Task: estimate the DFT-r2SCAN result for La2Rh4Bi3 in Cmce.
Answer: volume 22 Å³ per atom

Q: What does DFT-r2SCAN give for Y5Ge3 in P63/mcm?
A: The volume is 25 Å³ per atom.

Q: What does DFT-r2SCAN give for La3NiRh2Sn3 in P-62m?
A: The volume is 23 Å³ per atom.

Task: estimate the DFT-r2SCAN result for Fr2EuF4 in I4/mmm.
Answer: volume 25 Å³ per atom

Task: estimate the DFT-r2SCAN result for YIrZn4 in F-43m.
Answer: volume 15 Å³ per atom

Task: estimate the r2SCAN+U result for MgCo2(PO4)2 in P21/c.
Answer: volume 12 Å³ per atom

Q: What does DFT-r2SCAN give for RhPt2Ga8 in C2/m?
A: The volume is 16 Å³ per atom.

Q: What does DFT-r2SCAN give for L12 LuAl3?
A: The volume is 18 Å³ per atom.

Task: estimate the DFT-r2SCAN result for Y2TiIr4Ga3 in P-4m2.
Answer: volume 18 Å³ per atom

Task: estimate the r2SCAN+rVV10 result for KLiHgSe2 in C2/m.
Answer: volume 27 Å³ per atom

Q: What does DFT-r2SCAN give for Mn5FeGe3 in P63/mcm?
A: The volume is 14 Å³ per atom.

As measured, Li2B2Se5 (C2/c) has a volume of 18.25 Å³/atom (diffraction).
Q: What does DFT-r2SCAN give for Li2B2Se5 in C2/c?
A: The volume is 19 Å³ per atom.